Computed values

KNaSb2O4 [C2]; PBEsol+D3(BJ) (remark: doubtful); hole mass (harmonic mean over directions): 1.443 m_e
K₃MgCoBiO₆ [C2]; MS1 (remark: doubtful: the run may have ended in a false, metastable or unconverged electronic or spin state); largest spin moment on one atom: 0.961 μB
BaRhAsO₆ [P312]; r²SCAN; largest spin moment on one atom: 0.970 μB
Cd₂Zn₃Se₃Te₂ [R3m], +0.5% biaxial strain in the (11-20) plane; HISS+SOC; calculated band gap: 0.91 eV
RhCo₇ [Fm3̄m], on the lattice of RhCu7; rSCAN; density of states within about 0.2 eV of the Fermi level: 0.752 states/eV per atom; spin polarisation near the Fermi level: -61.56 %; largest spin moment on one atom: 1.986 μB
CdThF₆ [Fm3̄m]; PET-MAD-S 1.6 (machine-learned potential); volume: 22.1 Å³ per atom
SrAgSn₃ [I4mm]; vdW-DF; formation energy: -0.28 eV per atom
Ni₂Si [Pmmn]; HISS; calculated band gap: 0.00 eV; vs experimental value: Ni2Si (Pnma): band gap = 0 eV (metallic, no gap)
MgSbSe₂I [C2/m], +0.8% uniaxial strain along [100]; r²SCAN; static dielectric constant: 22.4
Cr₂Pt₄NiPd [I4/mmm]; PBEsol; volume: 13.8 Å³ per atom
CaZn2Al2Se6 [P1]; r²SCAN; lowest optical phonon at the zone centre (negative if imaginary): 55.25 cm⁻¹; mean electronic relative permittivity: 5.270; long-wavelength refractive index (mean over directions): 2.296
Hf₃TaC [Pm3̄m]; SOGGA; density of states within about 0.2 eV of the Fermi level: 0.920 states/eV per atom
Li₂PbGeS₄ [I4̄2m], +2.4% uniaxial strain along [001], other dimensions held; r²SCAN; lowest optical phonon at the zone centre (negative if imaginary): -29.61 cm⁻¹; mean electronic relative permittivity: 6.612; long-wavelength refractive index (mean over directions): 2.571; birefringence (extraordinary less ordinary index): -0.015
S [Cmme], at 8 GPa; r²SCAN+D3(BJ); volume: 18.9 Å³ per atom; vs experimental value: S (Fddd) at ambient pressure: volume = 25.76 Å³/atom (298 K, diffraction)
Na2InAlSe4 [I-4]; GW (G0W0 from r²SCAN); calculated band gap: 3.57 eV
CsInS2 [C2/c]; r²SCAN; density: 3.661 g/cm³; mean distance to the nearest neighbour: 2.772 Å; lattice constant b: 11.91 Å; lattice constant c: 6.477 Å; β of the conventional cell: 117.5 °; mean distance from Cs to its 6 nearest neighbours: 3.694 Å
AgAuInAlS₂Se₂ [C2]; HSE06; volume: 24.5 Å³ per atom
Sc₂Cl₂I₃Br [P1]; r²SCAN+D3(BJ); calculated band gap: 2.49 eV
TiNbAl6 [Cmmm]; LAK; density of states within about 0.2 eV of the Fermi level: 0.288 states/eV per atom
Ru₂W₃C₂N₃ [P6̄m2]; LDA; density of states within about 0.2 eV of the Fermi level: 0.709 states/eV per atom; largest spin moment on one atom: 0.000 μB
GeSi4C5 [I-4m2]; HSE06; calculated smallest direct gap: 2.485 eV
CaZn2PCl3 [Pm]; r²SCAN; calculated smallest direct gap: 2.297 eV
InGaPAs [P3m1], -0.8% biaxial strain in the (10-10) plane; r²SCAN; lowest optical phonon at the zone centre (negative if imaginary): 34.56 cm⁻¹
wurtzite AlN; HSE06; calculated smallest direct gap: 5.623 eV; vs experimental value: band gap = 6.2 eV (wurtzite, 300 K, direct)